Simulation summary

Compound & Space group & System & Theory & Remark & Result & measured \\
\hline
C₁₆H₈N₂ & No. 2 & at 4 gigapascals & HSE06+D3 & - & lattice parameter along the a axis 3.502 Å; length of lattice vector b 7.927 Å; c-axis lattice parameter 8.682 Å; ρ_calc 1.679 g/cm^3; nearest-neighbor distance averaged over all atoms 1.165 Å; smallest first-neighbour distance of nitrogen 1.155 Å & C16H8N2 (P-1): a = 3.798, b = 8.391, c = 9.099 Å (103 K, X-ray diffraction, on the paper's own axes) \\
InB₇P₆As₂ & No. 156 & ε_biax = +1.6% in the (0001) plane & r²SCAN+D3(BJ) & - & lattice parameter along the a axis 3.227 Å; c-axis lattice parameter 24.76 Å; ρ_calc 3.912 g/cm^3; nearest-neighbor distance averaged over all atoms 2.029 Å; smallest first-neighbour distance of phosphorus 1.948 Å; maximum first-shell bond length around phosphorus 1.981 Å & - \\
FeGe₄O₄ & No. 72 & - & r²SCAN+rVV10 & doubtful: two programs disagree under rev-vdW-DF2 & lattice parameter along the a axis 6.623 Å; length of lattice vector b 13.29 Å & - \\
GeSb₂Te₄ & No. 119 & - & DFT-r2SCAN & - & lattice parameter along the a axis 6.078 Å; c-axis lattice parameter 12.06 Å; ρ_calc 6.164 g/cm^3; nearest-neighbor distance averaged over all atoms 3.008 Å & GeSb2Te4 (stable, layered, R-3m): density 6.467 g/cm³ (calculated from lattice parameters) \\
SbGaO₂Se & No. 99 & ε_biax = +1.5% in the (001) plane & DFT-HSE06 & - & lattice parameter along the a axis 3.806 Å; c-axis lattice parameter 5.754 Å; ρ_calc 6.025 g/cm^3; nearest-neighbor distance averaged over all atoms 2.143 Å; smallest first-neighbour distance of gallium 2.031 Å; maximum first-shell bond length around gallium 2.031 Å & - \\
Al₅Ni₂RuTi₂ & No. 123 & - & DFT-r2SCAN & - & lattice parameter along the a axis 2.907 Å; c-axis lattice parameter 16.40 Å; ρ_calc 5.382 g/cm^3; nearest-neighbor distance averaged over all atoms 2.595 Å & - \\
NbRu5CoAl5 & I-4m2 & at 6 GPa & DFT-r2SCAN & - & lattice parameter along the a axis 4.202 Å; c-axis lattice parameter 17.78 Å; ρ_calc 8.379 g/cm^3; nearest-neighbor distance averaged over all atoms 2.553 Å; smallest first-neighbour distance of aluminum 2.526 Å; maximum first-shell bond length around aluminum 3.043 Å & - \\
C12H4I4Se2S4 & P-1 & - & r²SCAN+rVV10 & - & lattice parameter along the a axis 7.383 Å; length of lattice vector b 8.353 Å; c-axis lattice parameter 8.865 Å; ρ_calc 3.436 g/cm^3; nearest-neighbor distance averaged over all atoms 1.496 Å; smallest first-neighbour distance of sulfur 1.711 Å & - \\
PdMoWV & No. 107 & - & DFT-r2SCAN & - & lattice parameter along the a axis 4.426 Å; c-axis lattice parameter 24.42 Å; ρ_calc 12.14 g/cm^3; nearest-neighbor distance averaged over all atoms 2.659 Å & - \\
CaO2 & I4/mmm & at 12 GPa & DFT-HSE06 & - & lattice parameter along the a axis 3.209 Å; c-axis lattice parameter 6.332 Å; ρ_calc 3.672 g/cm^3; nearest-neighbor distance averaged over all atoms 1.769 Å; smallest first-neighbour distance of calcium 2.384 Å; maximum first-shell bond length around calcium 2.435 Å & CaO2 (C11, I4/mmm) at ambient pressure: a = 3.54, c = 5.91 Å; CaO2 (I4/mmm) at ambient pressure: density 3.23 g/cm³ \\
SnTl₂Cl₆ & No. 225 & - & DFT-PBEsol & - & lattice parameter along the a axis 9.865 Å; ρ_calc 5.120 g/cm^3; nearest-neighbor distance averaged over all atoms 2.672 Å; smallest first-neighbour distance of chlorine 2.439 Å; maximum first-shell bond length around chlorine 2.439 Å & a = 9.99 Å (K2PtCl6 type (J1_1)) \\
LuInCl6 & C2/c & - & HSE06+D3 & - & lattice parameter along the a axis 12.47 Å; length of lattice vector b 11.43 Å; c-axis lattice parameter 6.586 Å; ρ_calc 3.616 g/cm^3; nearest-neighbor distance averaged over all atoms 2.552 Å; lattice parameter β (conventional cell) 100.3 deg & - \\
PtSnNbS₆ & No. 156 & - & r²SCAN+rVV10 & - & lattice parameter along the a axis 3.532 Å; c-axis lattice parameter 17.12 Å; ρ_calc 5.379 g/cm^3; nearest-neighbor distance averaged over all atoms 2.477 Å & - \\
Cd3Dy & I4/mmm & +1.2% uniaxial strain along [110] & DFT-PBEsol & - & lattice parameter along the a axis 5.037 Å; c-axis lattice parameter 7.003 Å; ρ_calc 9.341 g/cm^3; nearest-neighbor distance averaged over all atoms 3.067 Å; smallest first-neighbour distance of dysprosium 3.067 Å; maximum first-shell bond length around dysprosium 3.067 Å & - \\
CdZnCu₄Ge₂S₂Se₆ & No. 8 & at 4.5 gigapascals & DFT-HSE06 & - & lattice parameter along the a axis 10.84 Å; length of lattice vector b 7.819 Å; c-axis lattice parameter 7.775 Å; ρ_calc 5.620 g/cm^3; nearest-neighbor distance averaged over all atoms 2.303 Å; smallest first-neighbour distance of zinc 2.362 Å & - \\
Pt₂YGe₂ & No. 129 & - & DFT-r2SCAN & - & lattice parameter along the a axis 4.279 Å; c-axis lattice parameter 10.06 Å; ρ_calc 11.25 g/cm^3; nearest-neighbor distance averaged over all atoms 2.621 Å & - \\
NbHf₃O₈ & No. 115 & ε_biax = -1.5% in the (001) plane & DFT-r2SCAN & - & lattice parameter along the a axis 3.505 Å; c-axis lattice parameter 10.36 Å; ρ_calc 9.874 g/cm^3; nearest-neighbor distance averaged over all atoms 2.030 Å; smallest first-neighbour distance of hafnium 2.034 Å; maximum first-shell bond length around hafnium 2.035 Å & - \\
TaTi2Se6 & C2/m & -2.4% biaxial strain in the (001) plane & r²SCAN+D3(BJ) & - & lattice parameter along the a axis 15.79 Å; length of lattice vector b 3.434 Å; c-axis lattice parameter 7.671 Å; ρ_calc 6.292 g/cm^3; nearest-neighbor distance averaged over all atoms 2.546 Å; smallest first-neighbour distance of titanium 2.528 Å & - \\
Cu₂Y₃GdO₈ & No. 38 & ε_[010] = +2%, uniaxial & DFT-PBEsol & - & lattice parameter along the a axis 5.391 Å; length of lattice vector b 5.526 Å; c-axis lattice parameter 11.58 Å; ρ_calc 6.538 g/cm^3; nearest-neighbor distance averaged over all atoms 2.105 Å; smallest first-neighbour distance of oxygen 1.929 Å & - \\
PdMnSb₄ & No. 10 & up-up-down-down spin configuration & DFT-PBEsol & - & lattice parameter along the a axis 5.807 Å; length of lattice vector b 3.347 Å; c-axis lattice parameter 6.622 Å; ρ_calc 8.366 g/cm^3; nearest-neighbor distance averaged over all atoms 2.580 Å & - \\
AmOCl & No. 129 & ε_[110] = +1.5%, uniaxial & DFT-PBEsol & - & lattice parameter along the a axis 3.975 Å; c-axis lattice parameter 6.620 Å; ρ_calc 9.353 g/cm^3; nearest-neighbor distance averaged over all atoms 2.536 Å; smallest first-neighbour distance of oxygen 2.300 Å; maximum first-shell bond length around oxygen 2.300 Å & unstrained AmOCl (P4/nmm): a = 4 Å, density 8.95 g/cm³ (X-ray diffraction) \\
BiSnAu₂In & No. 12 & - & DFT-r2SCAN & - & lattice parameter along the a axis 13.88 Å; length of lattice vector b 4.481 Å; c-axis lattice parameter 10.34 Å; ρ_calc 10.97 g/cm^3; nearest-neighbor distance averaged over all atoms 2.827 Å; lattice parameter β (conventional cell) 128.1 deg & - \\
CaLaIrZn & Amm2 & - & DFT-r2SCAN & - & lattice parameter along the a axis 4.137 Å; length of lattice vector b 4.176 Å; c-axis lattice parameter 11.38 Å; ρ_calc 7.374 g/cm^3; nearest-neighbor distance averaged over all atoms 2.824 Å; smallest first-neighbour distance of calcium 3.073 Å & - \\
1T-ZrTe2 & P-3m1 & - & r²SCAN+D3(BJ) & - & lattice parameter along the a axis 3.985 Å; c-axis lattice parameter 6.705 Å; ρ_calc 6.240 g/cm^3; nearest-neighbor distance averaged over all atoms 2.902 Å & a = 3.945, c = 6.624 Å, density 6.38 g/cm³ \\